- HfZrCo2Ni2Si4 (No. 12): LDA DOS within ~0.4 eV of E_F 0.641 states/eV per atom
- GaAl2H9 (P-3m1): AM05 DOS within ~0.4 eV of E_F 0.052 states/eV per atom
- HfTi2N3 (001) (No. 71), slab thickness = 9.2 Å: GGA-PBE work function φ 3.2 eV
- PbGe2 (No. 187): GGA-PBEsol calculated bandgap 0.0 eV
- InGaSc6N8 (No. 42): GGA-PBE crystal density 4.353 g/cm3, mean distance to the closest neighbouring atom 2.102 Å, a-axis lattice constant 7.386 Å, cell parameter along the b axis 9.111 Å, lattice parameter c 12.84 Å, average distance from Ga to its 5 nearest neighbors 2.127 Å
- Pb3Zr2TiO9 (No. 8): r2SCANh calculated bandgap 4.0 eV
- rhombohedral molybdenum disulphide, 2D slab, 5-layer: PBE+D2 (remark: doubtful) ionisation energy 5.0 eV; vs measured: MoS2 (2H monolayer, P63/mmc): ionisation energy 6.02 eV (monolayer, UPS)
- distrontium cuprate (001) (No. 71), slab thickness = 6.4 Å: PBE+D3 work function φ 2.0 eV
- SrAgAs (11-20) (No. 194), slab thickness = 4.4 Å: GGA-PBE (remark: doubtful: it includes the strain energy of another functional's geometry) surface energy γ 0.7 J m-2
- TaW (Cmme), (110) surface, 5.2 Å film: r²SCAN surface energy γ 3.4 J m-2
- Si3C (No. 160): LDA DOS within ~0.2 eV of E_F 0.222 states/eV per atom, mean Fermi velocity ⟨v_F⟩ 7.999 10⁵ m/s
- Sb4Se3Te3 (No. 6), 2D slab, 2-layer: HSE06@PBE calculated E_g (direct) 0.624 eV
- AuCu3-type ScIn3 (No. 221): GGA-PBEsol a-axis lattice constant 4.454 Å; vs measured: a = 4.477 Å (Cu3Au type)
- Sn2Si3Ge5 (No. 160), Ga on the Sn site (GaSn) (site 2 of 2), with 25% gallium: r²SCAN a-axis lattice constant 4.026 Å, average distance from the impurity site to the 4 nearest atoms 2.445 Å, ΔV_atom/V_atom -2.629 %
- alpha-Sr2VO4 (I4/mmm), Bi substituting for V, 1 in 5: r2SCAN+rVV10 DOS within ~0.4 eV of E_F 0.201 states/eV per atom, degree of spin polarisation around E_F 87.30 %, total spin magnetic moment of the cell 3.001 μ_B, maximum site-projected spin moment 0.584 μ_B
- CuAu-type MgIn (110), slab thickness = 13.7 Å: GGA-PBEsol work function φ 4.0 eV
- zinc germanate (No. 122): HSE06@PBE calculated largest eigenvalue gap in the neighborhood of the Fermi level 3.853 eV, calculated electronic gap between occupied and empty levels 3.853 eV; vs measured: Zn2GeO4 (R-3): band gap 4.4 eV (powder, diffuse reflectance)
- GaIn2H9 (P-3m1): GGA-PBE volume 13 A^3/atom
- fluorite-type platinum dialuminide (111) (No. 225), slab thickness = 13.6 Å: GGA-PBEsol surface energy γ 1.3 J m-2
- AlGa5Se3S3, 2D slab: GGA-PBEsol (remark: doubtful) ionisation energy 5.6 eV
- niobium phosphide (11-20) (No. 187), slab thickness = 8.3 Å: GGA-PBEsol work function φ 3.9 eV
- theta-aluminum oxide (001), slab thickness = 22.0 Å: PW91 ionisation energy 6.6 eV
- Ga3As2Sb (010) (No. 44), slab thickness = 12.4 Å: GGA-PBEsol E_vac − E_CBM 4.1 eV
- BaCaF4 (11-20) (No. 166), slab thickness = 8.4 Å: GGA-PBE surface energy γ 0.3 J m-2